Computed values

| crystal | space group | system | method | result | measured |
|---|---|---|---|---|---|
| orthorhombic WNbC₂ | Pmm2 | - | r²SCAN | lowest optical phonon at the zone centre (negative if imaginary) 172.4 cm⁻¹ | - |
| trigonal ordered In₀.₅Al₀.₅N | P3m1 | at 6 GPa | OFR2 | calculated smallest direct gap 1.046 eV | In0.5Al0.5N (alloy, wurtzite, P63mc): optical gap = 2.56 eV (film, sputtered on sapphire, degenerate n-type 10^20-10^21 cm-3, Burstein-Moss shifted) |
| tetragonal ordered PtS₀.₅Se₀.₅ | P-4m2 | uniaxial strain ∥ [110]: -2% | r²SCAN | calculated band gap 0.43 eV | - |
| tetragonal Ag₂HgSbTe₄ | I-42m | - | GGA-PBEsol | elastic constant C33 48.61 GPa; elastic constant C44 12.39 GPa; Poisson's ratio (Hill average) 0.411; longitudinal speed of sound in a polycrystal 2.913 km/s; transverse speed of sound in a polycrystal 1.131 km/s; elastic Debye temperature 118.4 K | - |
| pyrite-type PbO₂ | - | strained +4.5% in shear between [110] and [001] | SG4 | lowest optical phonon at the zone centre (negative if imaginary) -52.36 cm⁻¹ | - |
| rutile GeO₂ | - | uniaxial strain ∥ [110]: +2.4% | PBEsol on HSE06 bands+SOC | electron mobility at 300 K (mean over directions) 372.7 cm²/(V s); electron mobility at 300 K (along the stress) 325.4 cm²/(V s); electron mobility at 300 K (across the stress, on average) 396.3 cm²/(V s) | - |
| trigonal TiHf₂O₆ | P-31m | - | r²SCAN+rVV10 | energy of formation -3.48 eV per atom | - |
| tetragonal Li₂PbGeS₄ | I-42m | uniaxial strain ∥ [001]: -1.2% | GGA-PBEsol | energy relative to the unstrained cell 0.343 meV/atom; uniaxial stress, positive in tension -0.466 GPa | - |
| orthorhombic MgGa₂O₄ | Cmcm | cell parameters taken from MgAl₂O₄ | DFT-LDA | calculated smallest direct gap 3.924 eV | - |
| cubic Sr₂AuP | Fm-3m | - | SOGGA | bulk modulus 52 GPa | - |
| rhombohedral GaS | R3m | +3% isotropic strain within the (0001) plane | HSE06+D3(BJ) | calculated band gap 1.98 eV | GaS (3-layer polytype, R3m): band gap = 2.53 eV (nanostructure, optical) |
| orthorhombic InAl₃P₃Sb | Pmm2 | +3% (001) biaxial strain, out-of-plane dimension fixed | DFT-LDA | lowest optical phonon at the zone centre (negative if imaginary) 64.83 cm⁻¹ | - |
| RhPt2Zn | Cmmm | -3% biaxial strain in the (001) plane | WC | density of states within about 0.2 eV of the Fermi level 0.803 states/eV per atom; mean Fermi velocity 4.721 10⁵ m/s | - |
| monoclinic Pb₄Cd₂S₃Se₃ | C2/m | - | GGA-PBEsol | shear modulus (Hill average) 26.03 GPa; Young's modulus (Hill average) 68.36 GPa; Poisson's ratio (Hill average) 0.313; longitudinal speed of sound in a polycrystal 3.530 km/s; transverse speed of sound in a polycrystal 1.842 km/s | - |
| cubic V₆PtZn | Pm-3 | - | DFT-LDA | volume 12.9 Å³ per atom | - |
| rhombohedral GeTe | - | uniaxial strain ∥ [1-100]: -0.5% | HSE | calculated band gap 0.69 eV | unstrained GeTe (R3m): optical gap = 0.5 eV |